Formula	Symmetry	Case	Theory	Remark	Result	observed
AlSCl	P21/m	Hg substituting for Al, 1 in 8	LDA	-	net spin moment of the cell 0.998 μB; largest spin moment on one atom 0.290 μB	-
MgAg2SnSe4 (magnesium silver tin selenide)	No. 121	-	HISS	doubtful	calculated widest gap near the Fermi level 1.547 eV	-
ZrTiTe3 (zirconium titanium telluride)	No. 2	Br(Te) center (4-fold site), 1/18 substitution	r2SCAN	-	density of states within about 0.4 eV of the Fermi level 0.711 states/eV per atom	-
Ru-Cu-Al compound Ru3CuAl4	No. 123	Zn(Al) center, 12.5% Zn doping	PBEsol	-	density of states within about 0.4 eV of the Fermi level 0.483 states/eV per atom	-
TiVO4	Imm2	(010) surface, 7.5 Å film	PBEsol	-	net moment 0.14 μB/atom	-
Pd-Ni compound Pd4Ni	No. 139	(001) surface, 9.3 Å slab	PBEsol	-	spin polarisation near the Fermi level -38.51 %	-
Ta-W-Mo compound TaWMo4	No. 65	(100) surface, 6.7 Å slab	PBEsol	-	work function 4.80 eV	-
Pt-Pd-Zn compound Pt5Pd2Zn	No. 55	Mn(Pt) center (site 3 of 3), 10% Mn doping	HSE06	doubtful: the cells may be in different spin or electronic states, so their differences needn't come from the stated change	density of states within about 0.4 eV of the Fermi level 0.544 states/eV per atom	-
Co2GeSiV	No. 63	-	PET-OMat-S (machine-learned potential)	-	bulk modulus 168 GPa	-
Hf-Zr-Mn-Zn compound Hf5ZrMnZn5	No. 44	-	r2SCAN	-	density 10.84 g/cm³; mean distance to the nearest neighbour 2.783 Å; lattice constant a 4.623 Å; lattice constant b 13.82 Å; lattice constant c 6.546 Å; mean distance from Zr to its 14 nearest neighbours 3.020 Å	-
Fe3Ni2	Pmna	(100) surface, 8.0 Å film	PBEsol	-	work function 4.93 eV	-
MgV4O10	Amm2	Cr substituting for V (8-fold site), 25% Cr	LAK	-	density of states within about 0.4 eV of the Fermi level 0.151 states/eV per atom; spin polarisation near the Fermi level 93.96 %; net spin moment of the cell 3 μB; largest spin moment on one atom 1.333 μB	-
AlGa2In4O12Sc	No. 1	-	PBEsol	doubtful: it relaxed to a cell whose proportions differ from the given one's by over 8%	energy of formation -2.08 eV/atom	-
Br2PdSe6	No. 2	V(Se)[0] center (site 2 of 3), 27-atom simulation cell, with respect to the elemental phases	rVV10	-	defect formation energy 0.99 eV	-
S4Sb6Te5	-	Te(S)[0] center (site 1 of 4) in a sheet, 30 atoms per supercell	LDA	doubtful	ionization energy 5.17 eV	-
LaCo4Si (lanthanum cobalt silicide)	No. 65	-	PBEsol	-	reflectance at 589 nm 61.78 %; refractive index at 589 nm 2.768; extinction coefficient at 589 nm 3.843; refractive index at 193 nm 1.528; extinction coefficient at 193 nm 2.020	-
Sb4STe5	Cm	sheet, 1 layer	rVV10	-	mean electron mass 0.11 m_e	-
Ca-Au-Al compound CaAuAl2	No. 63	(001) surface, 14.0 Å slab	r2SCAN	-	mean distance to the nearest neighbour 2.688 Å; distance between the film's outermost nuclei 13.18 Å; shortest distance between two atoms 2.575 Å	-
Ge3SiTiW	No. 5	(100) surface, 10.5 Å slab	MGGAC	-	work function 4.63 eV	-
Ta-Mo compound Ta3Mo4	No. 166	(10-11) surface, 11.4 Å slab	HSE06	-	calculated band gap 0.00 eV	-
La-Ir-Pd-Au compound La8Ir3PdAu4	No. 166	Pd(Au)[0] center (site 1 of 2), 32-atom simulation cell, with respect to the elemental phases	PBEsol	-	defect formation energy 0.12 eV	-
zinc carbodiimide (ZnCN2)	No. 5	Ca(Zn) center, 1/8 substitution	PBEsol	-	calculated widest gap near the Fermi level 3.349 eV; calculated gap between filled and empty levels 3.349 eV	undoped ZnCN2 (I-42d): band gap 4.32 eV (indirect gap)
Zr2TaNb3N6 (zirconium tantalum niobium nitride)	No. 6	C(N) center (next to 3 Nb and 3 Zr), 1/12 substitution	MACE-MPA-0 (machine-learned potential)	-	substitution energy 1.50 eV	-
BrCs2I3Pb	No. 71	(100) surface, 8.8 Å slab	PBEsol	-	ionization energy 4.95 eV	-
ZrMoSi (zirconium molybdenum silicide)	No. 62	(100) surface, 6.9 Å slab	PBEsol	-	density of states within about 0.2 eV of the Fermi level 0.848 states/eV per atom	-
Rb2ReFCl5	I4mm	neutral Rb vacancy, 36-atom cell, from the pure elements	HSE06	doubtful: it includes the strain energy of another functional's geometry	defect formation energy 4.89 eV	-
Cr-Ni-Zn compound Cr3Ni12Zn	No. 123	Pd(Ni) center (site 1 of 5), 8.33% Pd doping	r2SCAN	-	lattice constant a 3.567 Å; lattice constant c 14.18 Å; mean distance from the doped site to its 12 nearest neighbours 2.582 Å; change in volume per atom 3.034 %	-
orthorhombic AgCNS	-	-	AM05	-	calculated widest gap near the Fermi level 2.513 eV; calculated gap between filled and empty levels 2.513 eV	AgCNS (C2/c): band gap 3.4 eV (powder, nanostructure, diffuse reflectance)
MoS2Se2W	No. 187	substitutional vanadium on the tungsten site (next to 6 S), 1/6 substitution	MS-B86bl	-	calculated gap between filled and empty levels 0.000 eV	-
HfSnO4 (hafnium tin oxide)	No. 13	(010) surface, 11.5 Å slab	LDA	-	ionization energy 7.34 eV	-
Sr-Ca-Ag compound SrCa4Ag2	No. 11	-	PET-OMat-S (machine-learned potential)	without LO-TO splitting	top optical phonon 221 cm-1	-
K3SeTaTe3	No. 160	Bi(Te) center, 1/12 substitution	LDA	doubtful: the moment doesn't fit the electron count, so bands are partly filled on this k-mesh	calculated widest gap near the Fermi level 0.882 eV; calculated gap between filled and empty levels 0.000 eV	-